Within DFT-r2SCAN, B2 ScPd is found to have a K<sub>0</sub> of 123 GPa.
barium tin lead oxide (Ba<sub>2</sub>SnPbO<sub>6</sub>) (space group Fm-3m) was studied in MACE-MPA-0+D3(BJ) (machine-learned potential), where its K<sub>0</sub> equals 129 GPa.
Within DFT-r2SCAN, tungsten nitride (WN) (space group P6<sub>3</sub>/mmc) is found to have a K<sub>0</sub> of 420 GPa. Experiment gives WN (P-6m2) a bulk modulus of 383 GPa.
TaW2Mo2C5 (space group P3m1) (P3m1 order with 7% unlike pairs) was studied in PET-MAD-S 1.6 (machine-learned potential), where its K<sub>0</sub> equals 292 GPa.
hafnium titanium niobium nitride (Hf<sub>2</sub>TiNb<sub>2</sub>N<sub>5</sub>) (space group R3m) was studied in PET-OMat-S (machine-learned potential), where its K<sub>0</sub> equals 262 GPa.
Ni (space group Fm-3m) was studied in DFT-PBEsol, where its K<sub>0</sub> equals 231 GPa. In experiments on it, the bulk modulus is 177.3 GPa (293 K, unmagnetised, soft).
rock-salt HfN (space group Fm-3m) was studied in DFT (LDA), where its K<sub>0</sub> equals 306 GPa. When HfN (Fm-3m) is measured, the bulk modulus is 306 GPa (rock salt).
Within rVV10, ordered Sn<sub>0.5</sub>Ge<sub>0.5</sub>Se (space group Pmc2<sub>1</sub>) is found to have a K<sub>0</sub> of 29 GPa.